DFT results

monoclinic hafnium zirconium oxide HfZr2O6 (No. 5) by PBE (remark: doubtful) → directional harmonic mean hole mass ⟨1/mh*⟩⁻¹ 2.184 m_0
antiperovskite Cr3GaN (No. 221) by PBE → density of states within about 0.2 eV of the Fermi energy 1.059 states/eV per atom
wurtzite AlN (P63mc) by PW91 (remark: without LO-TO splitting) → maximum zone-center phonon frequency (no LO-TO splitting) 710 1/cm; vs measured: AlN (F-43m): highest zone-centre phonon 646 cm⁻¹ (film, infrared spectroscopic ellipsometry)
trigonal Cd2SSe (No. 156), +1% strain applied along the [0001] axis by PBE (remark: doubtful) → static relative permittivity 11.2
cubic Laves phase ScAl2 by SCAN → density of states within about 0.2 eV of the Fermi energy 0.553 states/eV per atom
SnSi2O6 (C2), +1% uniaxial strain along [001] by PBEsol → strain energy per atom 0.171 meV/atom, stress along the uniaxial loading direction (positive for tension) 0.606 GPa
orthorhombic tungsten molybdenum oxide WMoO6 (No. 38), +1.5% strain applied along the [010] axis by PBE0@PBE → calculated minimum direct energy gap 3.842 eV
1T-HfSe2 (P-3m1) by LDA → lowest zone-center optical phonon frequency (negative if imaginary) 100.0 1/cm
orthorhombic bismuth titanium aluminum oxide Bi2TiAlO6 (No. 38), +2% strain applied along the [010] axis by SevenNet-0 (machine-learned potential) → strain energy per atom 2.332 meV/atom, stress along the uniaxial loading direction (positive for tension) 2.977 GPa
WMo3Se3Te5 (Pm), +3% biaxial strain in the (001) plane by LDA → density of states within about 0.4 eV of the Fermi energy 0.372 states/eV per atom
tetragonal iron digermanide (No. 123) by PBE → formation energy from the elements -0.03 eV/atom
orthorhombic silica (No. 56), +3% biaxial strain parallel to (100) by r²SCAN → directional harmonic mean hole mass ⟨1/mh*⟩⁻¹ 2.724 m_0, mean in-plane stress (negative in compression) 6.428 GPa